DFT results

crystal  symmetry  system  functional  remark  result  lab value
NbSiC₂  P3m1  -  MACE-MPA-0 (machine-learned potential)  -  atomic volume 12.4 Å³ per atom  -
rock-salt ScN  -  -  r²SCAN  doubtful  second-order elastic constant C11 419.4 GPa  -
HfZrMo2Si2  Pmc21  -0.8% biaxial strain in the (001) plane  PET-OMat-S (machine-learned potential)  -  energy difference ΔE with respect to the unstrained lattice 2.311 meV atom⁻¹; average in-plane normal stress (+ tensile, − compressive) -2.729 GPa  -
Ni₂GaAs  Pmc2₁  -  GGA-PBEsol  -  atomic volume 13.2 Å³ per atom  -
Au₂AsCl  R3m  at the lattice parameters of Au₂PCl  GGA-PBEsol  -  mean NN distance 2.365 Å; average distance from the As site to its 4 nearest neighbors 2.422 Å  -
CdMn2ZnTe4  R3m  -0.8% uniaxial strain along [11-20]  GGA-PBE  -  net spin moment 1.25 μB/atom  -
CuSbF₄  Cmmm  -  SevenNet-l3i5 (machine-learned potential)  -  E_form -1.80 eV atom⁻¹  -
Mg2SSe  P-4m2  -  r²SCAN+rVV10  -  atomic volume 24.1 Å³ per atom  -
TaMoSe₄  -  2D sheet  GGA-PBEsol  -  D(E) averaged from about 0.2 eV below to about 0.2 eV above EF 0.596 states/eV per atom  -
AuZn₂SbO₄  P2/m  -  GGA-PBEsol  -  atomic volume 13.8 Å³ per atom  -
CdH₂O₂  P3̄m1  ε_[112̄0] = +4.5%, uniaxial  r²SCAN+rVV10  -  lattice parameter a 3.499 Å; unit cell dimension c 4.505 Å; crystallographic density Dx 4.937 g/cm3; mean NN distance 1.234 Å; shortest O nearest-neighbour distance 0.969 Å; first-shell O bond distance (max.) 0.969 Å  unstrained CdH2O2 (C6 type (CdI2), P-3m1): a = 3.49, c = 4.69 Å; unstrained CdH2O2 (hexagonal, P-3m1): density 4.79 g/cm³
VMn₂Sn  Ama2  -  revPBE  doubtful  DOS at the Fermi level 0.732 states/eV per atom; spin polarization near the Fermi level 0.12 %; maximum site-projected spin moment 2.124 μ_B  -
GeSi₅N₈  I4̄  ε_[110] = -1.5%, uniaxial  LDA  doubtful  hole eff. mass (directional harmonic avg.) 1.248 m₀  -
Sc₂Pt₃Si₂  Pbam  -  PET-OMAD-S (machine-learned potential)  -  atomic volume 15.8 Å³ per atom  volume 15.87 Å³/atom (298 K, diffraction)
breithauptite (NiSb)  P63/mmc  started as P63/mmc  LAK  doubtful: it includes the strain energy of another functional's geometry  E_form -0.14 eV atom⁻¹  formation enthalpy -68 kJ/mol
Pd₅AuSn₂  Amm2  -  GGA-PBE  -  atomic volume 17.2 Å³ per atom  -